Simulation summary

amorphous Ta2O5 surface with an OH density of 4.7 nm⁻², reaction O-H* + SiMe2(NMe2)2 → O-SiMe2(NMe2)* + HNMe2 (SiMe2(NMe2)2 = bis(dimethylamino)dimethylsilane), supercell area 1.27 nm², p_gas = 10 Pa by transition-state theory on ωB97M-V//r2SCAN+rVV10 (remark: not checked against measurements; one patch of a glass that a learned potential made; the slab has a lower form; with estimated vibrations) -> activation energy from the local Arrhenius slope for gaseous product desorption at 250 °C 0.64 eV, log10 of the rate coefficient for desorption of the gaseous product in s⁻¹ at 250 °C 8.9
Ru (0001), bare, MoOF4 adsorbed, lateral cell area: 1.01 nm² by transition-state theory on optB88-vdW//r2SCAN+rVV10 (remark: not checked against measurements; the adsorbed molecule has a nearly broken bond) -> Arrhenius Ea for molecular desorption at 250 °C 1.81 eV, log10 of the rate constant for non-dissociative desorption in s⁻¹ at 150 °C -4.0, log10 of the rate constant for non-dissociative desorption in s⁻¹ at 250 °C 0.2, log10 of the rate constant for non-dissociative desorption in s⁻¹ at 350 °C 3.0, log10 of the rate constant for non-dissociative desorption in s⁻¹ at 450 °C 5.0
ZrO2, polar orthorhombic phase (Pca21), (111) thin film, +1% biaxial misfit strain, collective polarization reversal passing through the tetragonal structure by HSE06 on r2SCAN+rVV10 geometries -> calculated band-gap energy (at the transition state) 5.78 eV
o-hafnium oxide in Pca21, interstitial ruthenium diffusion, path: the lowest for long-range travel along one line, charge +2 by r2SCAN meta-GGA (remark: not checked against measurements) -> diffusion barrier 3.56 eV
polar orthorhombic (Pca21) ZrO2 with Ce on 6.25% of the cation sites, (001)-oriented film at 0% epitaxial strain, biaxial, one Zr30Ce2O64 special quasirandom structure, uniform switching through the Pbcm phase, oxygen ions passing through the cation planes by r2SCAN+rVV10 (remark: this method missed its lab check; real films switch at far lower fields) -> intrinsic coercive field from the maximum slope of the switching path, forward 13.4 MV/cm, intrinsic coercive field from the maximum slope of the switching path, backward 13.4 MV/cm
amorphous In-Ga-O with In:Ga = 1:1, O atom (neighbours Ga at 1.97 Å (which has 3 O), Ga at 1.98 Å (6 O), In at 2.08 Å (5 O), Ga at 2.28 Å (5 O); 2.54 Å from the defect) at an O vacancy holding two H (charge 0; as two H on metals; the missing O was bonded to 1 In and 2 Ga; nearest metals Ga at 1.9 Å, Ga at 2.0 Å, In at 2.2 Å, In at 3.5 Å and Ga at 3.7 Å) by HSE06 ΔSCF on r2SCAN geometries (remark: not checked against measurements; a learned potential made the glass) -> EB(O 1s) − ⟨EB(O 1s, defect-free film)⟩ 0.39 eV
Hf-substituted wurtzite AlN (cation-site fraction 18.8%) with compensating cation vacancies (cation-site fraction 6.25%), zero pressure, one Al36Hf9N48 SQS by HSE06 hybrid DFT -> piezoelectrically stiffened longitudinal sound velocity along the c axis 7.49 km s⁻¹
InGaZnO4 (amorphous, low density, 5.53 g/cm³), In atom (bonded to 4 O; 3.34 Å from the defect) at interstitial H (charge -1; as a hydroxyl; nearest metals Zn at 2.4 Å, Zn at 2.5 Å, Zn at 2.7 Å, In at 3.2 Å and Ga at 3.3 Å) by LAK on r2SCAN geometries (remark: such values missed their lab check, which had only other elements; a learned potential made the glass; it may ionize in a larger cell; metals trap two of the electrons, and in HSE06 such forms are almost never as stable as charge +1; includes a lasting rearrangement of the glass) -> ¹¹⁵In NMR quadrupolar coupling parameter C_Q -279 MHz
C15 Laves phase BaPt2, r2SCAN lattice parameters and atomic positions by r2SCAN meta-GGA -> ⟨vF⟩ 4.74 ×10⁵ m/s
Heusler Cu2InLu in Fm-3m by r2SCAN meta-GGA -> lattice constant a 6.493 Å [measured: a = 6.509 Å (diffraction)]
gallium phosphide (GaP), B_P, net charge -2 per defect, number density 1 x 10^20/cm^3, scattering by free charge carriers excluded by r2SCAN + T-matrix and Boltzmann transport (remark: this method missed its lab check on dopants that give free carriers; the defect's scattering is probably a little low) -> kL (T = 200 K) 127 W m-1 K-1, kL (T = 400 K) 60.0 W m-1 K-1, kL (T = 600 K) 37.9 W m-1 K-1
decomposition of adsorbed SiFI2 to adsorbed SiFI and adsorbed I on the silicon-terminated (10-11) face of hexagonal MoSi2 by RPBE//rev-vdW-DF2 (remark: an adsorbate has partly split; the surface itself rearranges) -> activation barrier relative to the adsorbed reactant 0.20 eV
aluminum arsenide (AlAs), Au_Al by r2SCAN meta-GGA -> r_min(Au–As), charge state q = -1 2.51 Å, Au dopant offset from the lattice site at q = -1 0.09 Å, r_min(Au–As), charge state q = -2 2.49 Å, Au dopant offset from the lattice site at q = -2 0.16 Å
Ta(NH) adsorbed on N-terminated ε-TaN(10-11) by RPBE//rev-vdW-DF2 (remark: the same calculation in rev-vdW-DF2 missed its lab check) -> formation energy relative to Ta(s), NH3(g) and H2(g) -0.05 eV
perovskite SrTiO3 with 1 Zr for Ti in 4 formula units, (001) film at -1% biaxial strain, space group P1, pseudocubic axes a ≤ b, single domain at 0 K and fixed strain by DFT-LDA (remark: the same calculation in r2SCAN+rVV10 missed its lab check; for one orientation of the dopants; the cell is polar, so this may be a frozen ferroelectric's response; omits the quantum motion that keeps real SrTiO3 non-polar) -> orientationally averaged static dielectric constant 195, out-of-plane static κ 46.2, static relative permittivity along the a axis 270, zero-frequency dielectric constant for E ∥ b 270, static k value in the c direction 46.2
a shorted capacitor of polar (Pca21) Hf0.5Zr0.5O2 (001) between Ir(001) electrodes, 8 cation planes thick, ordered alloy, fcc Ir strained to fit the film, abrupt single-domain model, polarization counted from cubic fluorite by r2SCAN+rVV10 (remark: this method missed its lab check; the electrode is strained by up to 7.4%; an electrode reconstructed; includes any change in the interface's bonding) -> ΔΦB for electrons (P away from electrode − P toward electrode) -0.48 eV, switching-induced shift of the electron injection barrier, extrapolated to a thick film (P away from minus toward the electrode) -0.42 eV, effective interfacial screening length -0.034 Å
2H-MoSe2 (P63/mmc) with As on 1.56% of the Se sites (5.0×10²⁰ cm⁻³), bulk layered crystal, periodic array of neutral dopants, at the undoped r2SCAN+rVV10 lattice, no spin-orbit coupling by r2SCAN on r2SCAN+rVV10 geometries (remark: the same calculation in HSE06 missed its lab check) -> calculated ΔEg on doping (host-like band edges) -0.037 eV
splitting of chemisorbed CH3NH2 into adsorbed CH2NH2 and a hydrogen adatom on Si-terminated Mo3Si(110) by rev-vdW-DF2 (remark: not checked against measurements) -> energy change of the surface reaction, each species adsorbed on its own 0.41 eV
amorphous phase of Si2N2O, reaction Si-O + HF → Si-F + H-O of one molecule with one Si-O bond, state: product, site: one bond picked for low ETS, r = 1.62 Å, attacked Si coordination: 2 O + 2 N, leaving O coordination: 2 Si at 94° to the bond by r2SCAN+rVV10 (remark: a learned potential made the glass; other bonds change too; the molecule splits at another bond first; the attacked bond doesn't fully break) -> q_Bader(attacked Si) 3.16 e, QTAIM charge of the leaving O atom -1.46 e, Bader effective charge of the F atom originating from the molecule -0.89 e, Bader charge of the transferred hydrogen 0.66 e
β-Si3N4(0001) with 6.0 OH and 6.0 NH per nm², after replacing 0.7 OH per nm² by F, reaction OH(surface) + HF(g) → F(surface) + H2O(g), 1.50 nm² cell by rev-vdW-DF2//r2SCAN+rVV10 (remark: not checked against measurements; the starting surface has a lower form) -> avg. reaction energy, zero to current coverage -0.30 eV
α-quartz GeO2 in P3121, vacancy of O, charge +1, spin 1/2, about C1 symmetry, nucleus: Ge with 4 O at 1.70 to 1.92 Å, part of the defect, 4.39 Å from the atom with the most spin by HSE06 hybrid DFT (remark: this charge is never the stable one) -> ⁷³Ge quadrupolar coupling constant -65.0 MHz, EFG asymmetry parameter η 0.07, net spin within the atom's Voronoi cell 0.001 electrons
gaseous WO3, partial pressure 10 Pa in 100 Pa of N2 by unimolecular rate theory on ωB97M(2)//PBE0-D3(BJ) (remark: the same calculation in ωB97M-V missed its lab check on main-group rates; the fastest channel needs a change of spin, so may be far slower) -> upper-limit log10 k_tot (k_tot in s⁻¹), single-step unimolecular dissociation, all channels, 100 °C -68.8, upper-limit log10 k_tot (k_tot in s⁻¹), single-step unimolecular dissociation, all channels, 200 °C -51.5, upper-limit log10 k_tot (k_tot in s⁻¹), single-step unimolecular dissociation, all channels, 300 °C -40.3, upper-limit log10 k_tot (k_tot in s⁻¹), single-step unimolecular dissociation, all channels, 400 °C -32.4
gas-phase reaction ZnMe(OtBu) → Zn(OtBu) + Me by ωB97M(2)//PBE0-D3(BJ) (remark: the same calculation in ωB97M-V missed its lab check) -> bond dissociation enthalpy, ΔH_298 320.9 kJ/mol
ZnO in P63mc, wurtzite structure, in shear on (0001) along [1-100], other stresses relaxed by r2SCAN meta-GGA -> interatomic distance of the most elongated Zn-O neighbor pair at 38.5% applied shear strain 2.141 Å
S on Ti sites of the (131) twin boundary in the C54 polymorph of TiSi2, coverage of 1.37 solute atoms per nm², with c the longest axis and a the shortest by DFT (PBEsol) (remark: not checked against measurements) -> E_seg at the most stable site vs. the same site type in bulk TiSi2 (negative if bound) -0.99 eV
gas-phase dissociation Nb(NtBu)Cl3⁻ → Nb(NtBu)Cl2 + Cl⁻ by ωB97M-V//ωB97X-D3(BJ) (remark: not checked against measurements) -> energy change on dissociation at 0 K 2.71 eV
Ir(CH2CHCHCH2)Cp adsorbed on Ir(111) by rev-vdW-DF2 -> zero-point energy change on adsorption (ΔZPE) -0.04 eV, adsorbate net charge from Bader charge analysis 0.42 e, adsorption-induced work function shift Δφ for a surface area of 1.61 nm² per adsorbate -1.71 eV, maximum harmonic vibrational wavenumber of the adsorbate 3167 cm^-1
reaction TaO(NH2)3(g) + e⁻ → TaO(NH2)2⁺(g) + NH2(g) + 2e⁻ by PBE0-D3(BJ)//ωB97X-D3(BJ) (remark: not checked against measurements) -> reaction threshold energy from thermochemistry at 0 K 11.42 eV
gaseous CFBr2, name: dibromofluoromethyl radical by binary-encounter-Bethe (BEB) theory on Hartree-Fock orbitals with an ωB97M-V threshold (remark: not checked against measurements) -> total cross section for ionization by electron impact at 70 eV 9.84 Å², total cross section for ionization by electron impact at 100 eV 9.56 Å², total cross section for ionization by electron impact at 200 eV 7.57 Å², total cross section for ionization by electron impact at 500 eV 4.45 Å², total cross section for ionization by electron impact at 1000 eV 2.70 Å²
amorphous Ga-Zn-O with Ga:Zn = 1:2, metal with a share of the trapped electrons at an O vacancy holding one H (charge -1; with two electrons trapped on metals) by HSE06 ΔSCF on r2SCAN geometries (remark: not checked against measurements; a learned potential made the glass; some sites include a lasting rearrangement of the glass; most sites are probably less stable than at charge +1) -> 1-standard-deviation spread of the Ga 2p XPS chemical shift over the 4 sites at which that atom is gallium 0.23 eV
α-AlF3(11-20) surface, reaction Al* + F* + Ga(NMe2)3(g) → Al(NMe2)* + GaF(NMe2)2(g) at a top Al atom (originally bonded to 5 F), lateral cell area of 1.39 nm² by r2SCAN+rVV10 (remark: not checked against measurements) -> ΔE_uptake of the ligand -0.06 eV
SiH2Br2 on Mo(111) by optB88-vdW//rev-vdW-DF2 (remark: the same calculation in rev-vdW-DF2 missed its lab check on binding energies; some starts fell apart, so it may be short-lived) -> adsorption Gibbs free energy ΔG_ads(T, p) at T = 200 °C and p = 10 Pa, harmonic approximation 0.26 eV, adsorption Gibbs free energy ΔG_ads(T, p) at T = 300 °C and p = 10 Pa, harmonic approximation 0.51 eV, adsorption Gibbs free energy ΔG_ads(T, p) at T = 400 °C and p = 10 Pa, harmonic approximation 0.75 eV